Simulation summary

Task: estimate the r2SCAN meta-GGA result for NaLaFeH<sub>6</sub> (F-43m, cubic).
Answer: high-frequency dielectric constant ε<sub>∞</sub> (r2SCAN) 4.98

Q: What does r2SCAN meta-GGA give for SrHfN2 (P4/nmm)?
A: The high-frequency dielectric constant ε<sub>∞</sub> (r2SCAN) is 5.98.

Q: What does r2SCAN meta-GGA give for diaspore (AlO(OH))?
A: The high-frequency dielectric constant ε<sub>∞</sub> (r2SCAN) is 2.92.

Task: estimate the r2SCAN meta-GGA result for AgBiP2Se6 (R-3).
Answer: high-frequency dielectric constant ε<sub>∞</sub> (r2SCAN) 9.01

Q: What does r2SCAN meta-GGA give for NaGeSbO<sub>5</sub> (C2/c, monoclinic)?
A: The high-frequency dielectric constant ε<sub>∞</sub> (r2SCAN) is 3.32.

Task: estimate the r2SCAN meta-GGA result for Sc2Ti2O7 (Fd-3m).
Answer: high-frequency dielectric constant ε<sub>∞</sub> (r2SCAN) 5.89

Task: estimate the r2SCAN meta-GGA result for LaCuOS (P4/nmm, tetragonal).
Answer: high-frequency dielectric constant ε<sub>∞</sub> (r2SCAN) 6.65

Q: What does r2SCAN meta-GGA give for CdBeS<sub>2</sub> (I-42d, tetragonal)?
A: The high-frequency dielectric constant ε<sub>∞</sub> (r2SCAN) is 5.38.

Task: estimate the r2SCAN meta-GGA result for MgHgSi<sub>2</sub>As<sub>4</sub> (I-4, tetragonal).
Answer: high-frequency dielectric constant ε<sub>∞</sub> (r2SCAN) 11.53

Task: estimate the r2SCAN meta-GGA result for Ag<sub>2</sub>BeSiTe<sub>4</sub> (I-4, tetragonal).
Answer: high-frequency dielectric constant ε<sub>∞</sub> (r2SCAN) 9.07

Q: What does r2SCAN meta-GGA give for TlGaSe<sub>2</sub> (I4/mcm, tetragonal)?
A: The high-frequency dielectric constant ε<sub>∞</sub> (r2SCAN) is 8.49.
When TlGaSe2 (C2/c) is measured, the electronic permittivity is 7.84 (in the basal plane, 300 K, Wemple-DiDomenico fit to the visible and near-infrared index).

Task: estimate the r2SCAN meta-GGA result for LiCdBO<sub>3</sub> (P-1, triclinic).
Answer: high-frequency dielectric constant ε<sub>∞</sub> (r2SCAN) 3.13

Q: What does r2SCAN meta-GGA give for BaAg<sub>2</sub>SiS<sub>4</sub> (I222, orthorhombic)?
A: The high-frequency dielectric constant ε<sub>∞</sub> (r2SCAN) is 5.74.

Task: estimate the r2SCAN meta-GGA result for Mg<sub>24</sub>Al<sub>15</sub>SbN<sub>32</sub> (P1, triclinic).
Answer: high-frequency dielectric constant ε<sub>∞</sub> (r2SCAN) 4.72

Q: What does r2SCAN meta-GGA give for Ag<sub>2</sub>CdGeTe<sub>3</sub>Se (Cm, monoclinic)?
A: The high-frequency dielectric constant ε<sub>∞</sub> (r2SCAN) is 11.52.

Task: estimate the r2SCAN meta-GGA result for Mg<sub>4</sub>TiN<sub>4</sub> (Cmcm, orthorhombic).
Answer: high-frequency dielectric constant ε<sub>∞</sub> (r2SCAN) 5.21

Task: estimate the r2SCAN meta-GGA result for cubic perovskite RbPaO<sub>3</sub>.
Answer: high-frequency dielectric constant ε<sub>∞</sub> (r2SCAN) 4.25

Q: What does r2SCAN meta-GGA give for ordered Ge<sub>0.5</sub>Si<sub>0.5</sub>O<sub>2</sub> (I-4, tetragonal)?
A: The high-frequency dielectric constant ε<sub>∞</sub> (r2SCAN) is 2.37.

Q: What does r2SCAN meta-GGA give for Hg2Mo2O7 (P-1)?
A: The high-frequency dielectric constant ε<sub>∞</sub> (r2SCAN) is 5.40.

Task: estimate the r2SCAN meta-GGA result for CaWO4 (I41/a).
Answer: high-frequency dielectric constant ε<sub>∞</sub> (r2SCAN) 3.60
When it is measured, the electronic permittivity is 3.65 (scheelite, in the basal plane).

Task: estimate the r2SCAN meta-GGA result for Mg<sub>2</sub>HgSe<sub>3</sub> (Cc, monoclinic).
Answer: high-frequency dielectric constant ε<sub>∞</sub> (r2SCAN) 5.62

Task: estimate the r2SCAN meta-GGA result for ordered CdSe<sub>0.2</sub>S<sub>0.8</sub> (Cmc2<sub>1</sub>, orthorhombic).
Answer: high-frequency dielectric constant ε<sub>∞</sub> (r2SCAN) 5.59

Q: What does r2SCAN meta-GGA give for CuIn<sub>2</sub>Ga<sub>2</sub>Sb<sub>2</sub>PTe<sub>2</sub> (I-4m2, tetragonal)?
A: The high-frequency dielectric constant ε<sub>∞</sub> (r2SCAN) is 14.73.

Task: estimate the r2SCAN meta-GGA result for K<sub>4</sub>ZrO<sub>4</sub> (P-1, triclinic).
Answer: high-frequency dielectric constant ε<sub>∞</sub> (r2SCAN) 2.67